Crystal, Symmetry, Case, Method, Remark, Result, observed
GaTlS2, -, "sheet, +2% biaxial strain in its plane", DFT-r2SCAN, -, lowest zone-center optical phonon frequency (negative if imaginary) 48.19 cm^-1, -
ZnK2SiSe4, I-4, -, PET-MAD-S 1.6 (machine-learned potential), -, C44 15.32 GPa; isotropic Poisson ratio (VRH) 0.318; aggregate compressional wave velocity VP 3.486 km s⁻¹; polycrystalline transverse sound velocity 1.803 km s⁻¹; θD from the mean sound velocity 198.0 K, -
CrSeO6, Pmma, -, PET-OMat-S (machine-learned potential), without LO-TO splitting, highest optical phonon frequency at Γ 1015 cm^-1, -
WTa2CN2, Pm, -, DFT-r2SCAN, doubtful, "near-Fermi-level density of states (DOS, window half-width ≈ 0.2 eV) 0.128 states/eV per atom", -
MnI2, C2/m, -, DFT-PBEsol, -, largest atomic spin magnetic moment 4.351 Bohr magnetons, "MnI2 (trigonal, P-3m1): ordered moment 4.6 μB (for Mn, 1.3 K)"
Ni7PdGe7Si, Pm, -, DFT-PBE, -, V/N 13.9 Å^3/atom, -
Zn3Mg2S4Se, R3m, -, PET-OMat-S (machine-learned potential), -, V/N 22.0 Å^3/atom, -
Hf2TiSe4Te2, P3m1, on the lattice of Hf2ZrSe4Te2, DFT (LDA), -, calculated band-gap energy 0.00 eV, -
Ca2ZrPtO6, C2/m, -, PET-OMat-S (machine-learned potential), -, bulk modulus 136 GPa, -
TaRuBa2O6, Fm-3m, -, DFT (LDA), doubtful: it includes the strain energy of another functional's geometry, ΔEf -2.88 eV/atom, -
HgTlCl3, Pm-3m, -, DFT-PBE, -, V/N 30.3 Å^3/atom, -
SOD-MgO, -, -2% biaxial strain in the (001) plane, DFT-PBE, -, V/N 14.4 Å^3/atom, unstrained MgO (Fm-3m): volume 9.34 Å³/atom (diffraction)